r2SCAN run on hexagonal Y₂Mn₁₂GaGe₁₁ (yttrium manganese gallium germanide) [P6mm, hexagonal] finished: formation energy from the elements = -0.28 eV/atom
r2SCAN shifted to the HSE06 gap run on monoclinic AgRhSe₂ (silver rhodium selenide) [C2/m, monoclinic] finished: calculated onset–gap separation (E_onset − E_gap) = 0.48 eV, direct-transition absorption onset at α = 10 × 10⁴ cm⁻¹ = 1.41 eV, absorption coefficient at 589 nm from direct transitions = 45 per μm, photovoltaic efficiency limit of a 0.5 μm film from direct optical transitions = 16.6 %
r2SCAN run on hexagonal Ti₄HgGaN₂ (titanium mercury gallium nitride) [P6̄m2, hexagonal] finished: number of electrons in occupied 3d states per Ti atom = 2.8, titanium 3d band centre (filled states only, Fermi level at zero) = -2.51 eV, number of electrons in occupied 5d states per Hg atom = 9.9, mercury 5d band centre (filled states only, Fermi level at zero) = -7.76 eV, number of electrons in occupied 4s states per Ga atom = 1.2, gallium 4s band centre (filled states only, Fermi level at zero) = -6.30 eV
r2SCAN run on La3NiPt [C2/m] finished: plasma frequency ωp = 2.62 eV, rms Fermi velocity ⟨v_F²⟩^(1/2) = 2.85 ×10⁵ m/s, bulk resistivity × electron mean free path = 22.0 ×10⁻¹⁶ Ω m², smallest principal plasma frequency = 2.23 eV, highest plasma frequency ωp in any direction = 3.05 eV, electrical resistivity times electron mean free path (ρ·λ) for transport along the best axis = 16.5 ×10⁻¹⁶ Ω m²
r2SCAN run on orthorhombic CrFe₁₄Ge (chromium iron germanide) [Cmmm, orthorhombic] finished: average Cr Bader charge = 0.54 e, average Fe Bader charge = 0.00 e, average Ge Bader charge = -0.49 e
r2SCAN run on Y4GaSbS9 [Aea2] finished: electron effective mass m* = 3.10 m0
r2SCAN+rVV10 run on rhombohedral PtBr₃ (platinum bromide) [R3̄, rhombohedral] finished: ab-plane hole mass = 19 m0, effective mass of holes in the c direction = 6.4 m0
r2SCAN+rVV10 run on monoclinic CuSH [P2₁, monoclinic] finished: electron effective mass m* = 0.46 m0
r2SCAN run on orthorhombic V-Mo-Pt compound V₆Mo₅Pt [Immm, orthorhombic] finished: volume per atom = 14.2 Å³/atom
r2SCAN+rVV10 run on monoclinic GaI₃ (gallium iodide) [P2₁/c, monoclinic] finished: formation energy from the elements = -0.54 eV/atom; vs measured: formation enthalpy -239 kJ/mol (at 298 K)
r2SCAN+rVV10 run on hexagonal CrSe₂ (chromium selenide) [P6₃/mmc, hexagonal] finished: electric field gradient Vzz at Cr = -4.28 ×10²¹ V/m², ηQ(Cr) = 0.72, abs(CQ) for Cr = 15.5 MHz, highest Cr NQR frequency = 8.40 MHz, electric field gradient Vzz at Se = -12.3 ×10²¹ V/m², ηQ(Se) = 0.15
r2SCAN run on orthorhombic In₂WO₆ (indium tungsten oxide) [P2₁2₁2₁, orthorhombic] finished: elastic constant C44 = 70.3 GPa, elastic constant C55 = 59.3 GPa, elastic constant C66 = 60.4 GPa
r2SCAN run on monoclinic Cu₂VO₃(AsO₄) [Cm, monoclinic] finished: m*_DOS (electrons) = 8.4 m0, effective conduction band density of states (300 K) = 6.1e+20 per cm³, ΔE to next CB (same spin) = 0.12 eV, valence-band hole effective mass = 5.0 m0, mh* (DOS) = 8.0 m0, effective DOS Nv (T = 300 K) = 5.6e+20 per cm³
r2SCAN+rVV10 run on monoclinic Tl₃TmBi₂Se₆ (thallium thulium bismuth selenide) [C2/m, monoclinic] finished: VB1–VB2 splitting = 0.77 eV
r2SCAN+rVV10 run on SbICl6 [P-1] finished: electron effective mass m* = 1.10 m0
r2SCAN run on tetragonal Co-Pt compound CoPt₅ [P4/mmm, tetragonal] finished: ratio of absorption cross-section to particle volume for a small sphere suspended in water at wavelengths of 400 to 700 nm = 12 μm²/μm³, ratio of absorption cross-section to particle volume for a small sphere suspended in water at wavelengths of 700 to 1350 nm = 2.5 μm²/μm³
r2SCAN run on monoclinic Ag₃NbCl₂F₆ [C2/m, monoclinic] finished: VB1–VB2 splitting = 0.03 eV
r2SCAN run on monoclinic LaY₂ZrN₄ (lanthanum yttrium zirconium nitride) [P2/m, monoclinic] finished: wavelength of the reflectance dip = 720 nm, reflectance at the dip = 2 %
r2SCAN run on monoclinic Ba-Ga-Al compound BaGaAl [Cm, monoclinic] finished: R at λ = 450 nm = 53 %, R at λ = 550 nm = 47 %, R at λ = 633 nm = 46 %, R at λ = 650 nm = 46 %
r2SCAN+rVV10 run on orthorhombic Y₂ScTe (yttrium scandium telluride) [Amm2, orthorhombic] finished: unscreened free-carrier plasma energy ħω_p = 1.92 eV, lowest principal unscreened plasma frequency = 1.10 eV, lowest bulk plasmon energy = 2.58 eV, transparency window width above the plasmon energy = 0.00 eV, localised surface plasmon Q factor (−ε1/ε2) for 633 nm light = 0.16, solar absorptance at zero transmittance = 47 %
r2SCAN+rVV10 run on rhombohedral ordered Zr₀.₇₅Ti₀.₂₅S₂ [R3̄m, rhombohedral] finished: hydrostatic pressure coefficient of the energy gap = -156 meV/GPa, calculated hydrostatic deformation potential of the gap (dE_g/dlnV) = 4.40 eV, bulk modulus under hydrostatic loading = 28.1 GPa
r2SCAN+U run on triclinic Bi₂V₃(PO₄)₆ [P1, triclinic] finished: ΔE_hull = 74 meV per atom, crystallographic density Dx = 4.23 g/cm^3, DFT+SOC formation energy = -2.270 eV/atom
r2SCAN+rVV10 shifted to the HSE06 gap run on monoclinic Sr₂CdCl₆ (strontium cadmium chloride) [P2₁/c, monoclinic] finished: direct-transition absorption onset at α = 1 × 10⁴ cm⁻¹ = 5.98 eV, calculated onset–gap separation (E_onset − E_gap) = 0.24 eV, direct-transition absorption onset at α = 10 × 10⁴ cm⁻¹ = 6.41 eV, absorption coefficient at 589 nm from direct transitions = 0.00 per μm, photovoltaic efficiency limit of a 0.5 μm film from direct optical transitions = 0.0 %
r2SCAN run on tetragonal W-Ni-Zn compound WNi₆Zn [P4/mmm, tetragonal] finished: imaginary dielectric function ε2 (interband only) at 3 eV = 19, imaginary dielectric function ε2 (interband only) at 5 eV = 6.9
r2SCAN run on orthorhombic Ca₂LaS₃ (calcium lanthanum sulfide) [Immm, orthorhombic] finished: shear modulus = 42.8 GPa, Young's modulus (Y) = 106 GPa, Poisson's coefficient ν = 0.24, crystallographic density Dx = 3.65 g/cm^3, bulk modulus under hydrostatic loading = 68.2 GPa, universal anisotropy index (5G_V/GR + KV/KR − 6) = 0.74
r2SCAN+rVV10 run on PaZrSe4 [C2/m] finished: closest Zr–Se contact distance = 2.69 Å, closest Pa–Se contact distance = 2.82 Å
r2SCAN+U run on triclinic NiV₂Te₂O₁₀ [P1̄, triclinic] finished: average nickel spin moment with its induced spin polarisation included = 2 Bohr magnetons
r2SCAN run on monoclinic Cs₃Pb₂(CO₃)₃I [C2/m, monoclinic] finished: bulk modulus K = 17 GPa
r2SCAN+U run on monoclinic LiMn(SO₄)(OH) [P2₁/c, monoclinic] finished: m*_DOS (electrons) = 0.57 m0, effective conduction band density of states (300 K) = 1.1e+19 per cm³, ΔE to next CB (same spin) = 0.47 eV, valence-band hole effective mass = 14 m0, mh* (DOS) = 13 m0, effective DOS Nv (T = 300 K) = 1.2e+21 per cm³
r2SCAN run on tetragonal Ta-Cr-Ru compound Ta₄CrRu₃ [P4/mmm, tetragonal] finished: unscreened free-carrier plasma energy ħω_p = 4.24 eV, lowest principal unscreened plasma frequency = 3.45 eV, lowest bulk plasmon energy = 16.42 eV, solar absorptance at zero transmittance = 42 %, visible light transmittance of a 10 nm film = 16 %, width of the energy range where the principal components of Re ε differ in sign = 0.00 eV
r2SCAN run on Cu3AgZn2 [C2/m] finished: maximum ρλ over the transport axes = 10.7 ×10⁻¹⁶ Ω m²
r2SCAN run on orthorhombic Y-Zr-Ir compound Y₅ZrIr₆ [Cmmm, orthorhombic] finished: Re(ε) at 633 nm = -7.0, optical dielectric constant (imaginary part, 633 nm) = 12